Formula, Symmetry, Case, Method, Result, experiment
K2CdO2, Pbcn, "Cs substituting for K, 1 in 16", DFT-HSE06, ΔE_sub 0.35 eV, -
SrAu2Ag2, I4/mmm, "(100) surface, 6.2 Å film", SevenNet-l3i5 (machine-learned potential), E_surf 0.66 J m-2, -
monoclinic CuCd2InSe4 (copper cadmium indium selenide), "Cm, monoclinic", -, DFT-HSE06, calculated widest band gap in the vicinity of the Fermi level 0.677 eV; calculated ε(lowest unoccupied) − ε(highest occupied) 0.677 eV, "CuCd2InSe4 (alloy, F-43m): band gap 1.05 eV"
SiGe, P-6m2, "(0001) surface, 6.4 Å film, hydrogen-capped", DFT-PBEsol, calculated band gap 0.96 eV, "Si0.5Ge0.5 (alloy, amorphous): optical gap 1.45 eV (film, hydrogenated a-Si,Ge:H, about 50 at.% Ge, glow discharge, Tauc plot)"